Calculated properties

Task: estimate the r²SCAN result for an isolated sheet of ordered Hf₀.₅Zr₀.₅TaSe₄ (remark: doubtful).
Answer: DOS within ~0.4 eV of EF 0.385 states/eV per atom

Task: estimate the GGA-PBEsol result for Rb_Cs in CsFe₂SiAs (space group I4mm, No. 107) (on 1 of 5 sublattice sites).
Answer: DOS within ~0.4 eV of EF 0.804 states/eV per atom, spin polarisation in the vicinity of the Fermi level -61.91 %, total spin moment ms of the cell 11.54 Bohr magnetons and largest single-site spin moment (m_max) 1.353 Bohr magnetons

Q: What does r2SCAN+D3(BJ)-ATM give for O_N in Ti₂CN (space group C2/m, No. 12) (dopant: O, 25%)?
A: The DOS within ~0.4 eV of EF is 0.350 states/eV per atom.

Task: estimate the GGA-PBE result for C_N in W₂AlN (space group P6₃/mmc, No. 194) (on 1 of 8 sublattice sites).
Answer: DOS within ~0.4 eV of EF 0.580 states/eV per atom

Q: What does PBE+D3(BJ) give for black As?
A: The DOS within ~0.4 eV of EF is 0.121 states/eV per atom.

Task: estimate the r²SCAN result for neutral V_Sn in zeta′-Au₅Sn (supercell size: 24 atoms).
Answer: DOS within ~0.4 eV of EF 0.294 states/eV per atom

Task: estimate the r²SCAN result for Al_Si (site 3 of 4) in TiPt₂NiSi₄ (space group Pm, No. 6) (dopant: Al, 25%).
Answer: DOS within ~0.4 eV of EF 0.388 states/eV per atom

Task: estimate the r²SCAN result for Sn_Ge in Si₄C₃Ge (space group Amm2, No. 38) (on 1 of 4 sublattice sites).
Answer: DOS within ~0.4 eV of EF 0.101 states/eV per atom

Task: estimate the PBE+D3 result for CdAu₃P₆ (space group C2, No. 5).
Answer: DOS within ~0.4 eV of EF 0.271 states/eV per atom

Q: What does r²SCAN give for C_N (site 3 of 4) in Ti₂NbN₃ (space group Pmmm, No. 47) (dopant: C, 8.33%)?
A: The DOS within ~0.4 eV of EF is 0.421 states/eV per atom.

Task: estimate the GGA-PBEsol result for neutral Sn_Sc in ScLiSn (space group F4̄3m, No. 216) (supercell size: 24 atoms).
Answer: DOS within ~0.4 eV of EF 0.290 states/eV per atom

Task: estimate the AM05 result for Al_In in Na₃AgIn₂ (space group Fd3̄m, No. 227) (on 1 of 8 sublattice sites) (remark: doubtful).
Answer: DOS within ~0.4 eV of EF 0.340 states/eV per atom

Task: estimate the GGA-PBEsol result for N_C (site 4 of 5) in Al₄HfZrC₅ (space group R3m, No. 160) (dopant: N, 6.67%).
Answer: DOS within ~0.4 eV of EF 0.101 states/eV per atom

Q: What does GGA-PBE give for CaIrSi₃ (space group I4mm, No. 107)?
A: The DOS within ~0.4 eV of EF is 0.367 states/eV per atom.

Measurements on Ge (Fd-3m) find a shear modulus of 53.82 GPa (cubic, 298 K), a Young's modulus of 138 GPa, a C11 of 128.4 GPa (diamond, 298 K), a C12 of 48 GPa (cubic, single crystal, 298 K) and a C44 of 67.1 GPa (at room temperature, by ultrasonic waves, on a single crystal).
Q: What does GGA-PBE give for Ge-I?
A: The DOS within ~0.4 eV of EF is 0.045 states/eV per atom, the isotropic shear modulus μ (Hill approximation) is 43.41 GPa, the Hill-averaged Young's modulus is 102.5 GPa, the C11 is 97.45 GPa, the C12 is 31.54 GPa and the C44 is 52.21 GPa.

Q: What does GGA-PBEsol give for FePtNi (space group P3m1, No. 156) (at a (0001) biaxial strain of -1%)?
A: The DOS within ~0.4 eV of EF is 0.932 states/eV per atom, the spin polarisation in the vicinity of the Fermi level is -54.29 % and the largest single-site spin moment (m_max) is 2.839 Bohr magnetons.

Task: estimate the optB88-vdW result for neutral V_Re (site 2 of 2) in WRe₃B₈ (space group Cm, No. 8) (supercell size: 24 atoms).
Answer: DOS within ~0.4 eV of EF 0.282 states/eV per atom

Q: What does GGA-PBE give for Ta₄SiC₃ (space group Pm3̄m, No. 221)?
A: The DOS within ~0.4 eV of EF is 0.390 states/eV per atom, the isotropic shear modulus μ (Hill approximation) is 157.1 GPa, the Hill-averaged Young's modulus is 391.6 GPa, the highest Gamma-point phonon wavenumber of the calculated cell is 561.4 1/cm, the polycrystalline Poisson's ratio ν (Hill average) is 0.247 and the polycrystalline longitudinal sound velocity is 6.012 km s⁻¹.

Task: estimate the LDA result for Ga_Si in TaSiC₂ (space group P3m1, No. 156) (on 1 of 9 sublattice sites).
Answer: DOS within ~0.4 eV of EF 0.407 states/eV per atom

Task: estimate the GGA-PBEsol result for neutral Hᵢ in PdPTe (space group Cm, No. 8) (supercell size: 24 atoms).
Answer: DOS within ~0.4 eV of EF 0.390 states/eV per atom

Task: estimate the TPSS result for Co_Ni in ScNi₃ (space group Pm3̄m, No. 221) (dopant: Co, 16.7%).
Answer: DOS within ~0.4 eV of EF 0.861 states/eV per atom, spin polarisation in the vicinity of the Fermi level -48.75 %, total spin moment ms of the cell 2.109 Bohr magnetons and largest single-site spin moment (m_max) 1.105 Bohr magnetons

Task: estimate the LDA result for neutral S_P in Nb₄C₂PS (space group P6̄m2, No. 187) (32-atom simulation cell, +2.4% equibiaxial strain parallel to (0001)).
Answer: DOS within ~0.4 eV of EF 0.401 states/eV per atom

Task: estimate the vdW-DF-cx result for Se substituting for As in Ga3NPAs (space group P3m1) (1 in 4).
Answer: DOS within ~0.4 eV of EF 0.083 states/eV per atom

Task: estimate the GGA-PBEsol result for tetragonal Zr₂Fe.
Answer: DOS within ~0.4 eV of EF 1.091 states/eV per atom

Task: estimate the LAK result for AgSbTe₂ (space group P4/mmm, No. 123).
Answer: DOS within ~0.4 eV of EF 0.400 states/eV per atom

Q: What does GGA-PBEsol give for BaAl₄ (space group I4/mmm, No. 139)?
A: The DOS within ~0.4 eV of EF is 0.289 states/eV per atom.

Task: estimate the r²SCAN result for AlB2-type YB₂.
Answer: DOS within ~0.4 eV of EF 0.288 states/eV per atom

Q: What does GGA-PBE give for Si₄Ge₃C (space group P4̄3m, No. 215)?
A: The DOS within ~0.4 eV of EF is 0.089 states/eV per atom.

Q: What does GGA-PBEsol give for L12 PdAu3 (space group Pm-3m)?
A: The DOS within ~0.4 eV of EF is 0.372 states/eV per atom and the enthalpy of mixing ΔH_mix with respect to pure Fm3̄m palladium and Fm3̄m gold is -76.03 meV per atom.

Q: What does GGA-PBEsol give for neutral V_Si in LaPt₂Si (space group R3̄m, No. 166) (supercell size: 32 atoms)?
A: The DOS within ~0.4 eV of EF is 0.509 states/eV per atom.

Q: What does GGA-PBE give for La₆In₂CO (space group P4/mmm, No. 123)?
A: The DOS within ~0.4 eV of EF is 0.665 states/eV per atom, the isotropic shear modulus μ (Hill approximation) is 38.03 GPa, the Hill-averaged Young's modulus is 94.09 GPa, the C11 is 113.2 GPa, the C12 is 33.14 GPa and the C13 is 31.34 GPa.

Q: What does r²SCAN give for TiNb₇N₈ (space group Pmm2, No. 25)?
A: The DOS within ~0.4 eV of EF is 0.267 states/eV per atom.